DFT results

Within r2SCAN meta-GGA, Ca9Mn7Tc16O48 (space group R3, #146) is found to have a ΔH_f of -2.1 eV atom⁻¹. Within r2SCAN+rVV10, Fe2AsSe3 (space group C2/m, #12) (no spin) is found to have a ΔH_f of -0.3 eV atom⁻¹. Within r2SCAN meta-GGA, CrAu2 (space group C2/m, #12) is found to have a largest local moment of 3.70 Bohr magnetons, a saturation magnetization of 0.00 T, a Fermi-level spin polarization magnitude of 0.0 % and an energy gain of the FM state over the most stable alternative spin configuration of -200 meV per magnetic atom. Ca6GeBi2 (space group P-62m) was studied in r2SCAN+rVV10, where its cell volume per atom equals 31 Å³/atom. When BaSc2O4 (C2/c) is measured, the volume is 14.05 Å³/atom (diffraction). Within DFT (PBE), BaSc2O4 (space group P21/m, #11) is found to have a cell volume per atom of 16 Å³/atom. Within r2SCAN+rVV10, RbPbCl3 (space group Cmmm, #65) is found to have a net magnetization of 0.0 μ_B/atom. Within DFT (PBE), ScFeGe (space group P-62m, #189) is found to have a net magnetization of 0.0 μ_B/atom. Within r2SCAN meta-GGA, LuScS3 (space group Pnma) is found to have a K_0 of 81 GPa.